Simulation summary

TlGaTe2 (thallium gallium ditelluride) (I4/mcm, #140) by PET-OMAD-S (machine-learned potential) -> volume per atom 29.4 Å3/atom; vs measured: volume = 30.48 Å³/atom (diffraction)
BaZrGe2O7 (Imma) by DFT (PBEsol) -> volume per atom 11.7 Å3/atom
Ti2NbVO8 (Cmm2), at 6 GPa by DFT (PBEsol) -> theoretical E_gap 0.00 eV
intermetallic Co2PdPtCu4 (P4mm, #99) by DFT (PBE) -> net spin moment 0.50 μ_B/atom
siderite (iron(II) carbonate), +1.6% biaxial strain in the (0001) plane by DFT (PBE) -> net spin moment 0.80 μ_B/atom
hafnium zirconium tin oxide Hf2ZrSnO8 (I-42m, #121) by HSE06@PBE -> theoretical minimum vertical band gap 5.670 eV
Pd6GeSi2 (P-6, #174), -3% biaxial strain in the (0001) plane by PBE+D2 -> theoretical E_gap 0.00 eV
cubic perovskite caesium cadmium fluoride by DFT (PBE) -> ΔHf -2.45 eV atom⁻¹
GeBi2Sb2S7 (P-3m1) by rev-vdW-DF2 -> mass per unit volume 5.462 g/cc, mean nearest-neighbour distance 2.737 Å, unit cell dimension a 3.948 Å, c-axis lattice parameter 21.59 Å, mean distance between the S site and its first-shell neighbors 2.806 Å
barium titanium vanadium sulfide Ba2TiVS6 (P-3m1, #164) by DFT (PBEsol) (remark: doubtful) -> density of states within about 0.2 eV of the Fermi energy 0.291 states/eV per atom
GaAlNP (P3m1, #156) by DFT (PBEsol) -> ΔHf -0.54 eV atom⁻¹
SrScGeH (P-6m2, #187) by DFT (PBEsol) -> ΔHf -0.61 eV atom⁻¹
Sn2GePb (Pmm2, #25), +3.6% shear strain between [010] and [001] by DFT (PBEsol) -> mean nearest-neighbour distance 2.735 Å, shortest Sn–neighbor distance in the first coordination shell 2.696 Å, longest Sn bond length in the first coordination shell 2.876 Å
PbS (lead monosulfide), isolated sheet, on the lattice of SnS by HSE06@PBE -> theoretical E_gap 1.73 eV
InGaSSe (P-3m1, #164) by PET-MAD-S 1.6+D3(BJ) (machine-learned potential) (remark: without LO-TO splitting) -> ω_max(Γ) 317 cm⁻¹
ZrSiC2 (P3m1, #156), +3% uniaxial strain along [1-100], other dimensions held by DFT-LDA -> theoretical E_gap 0.76 eV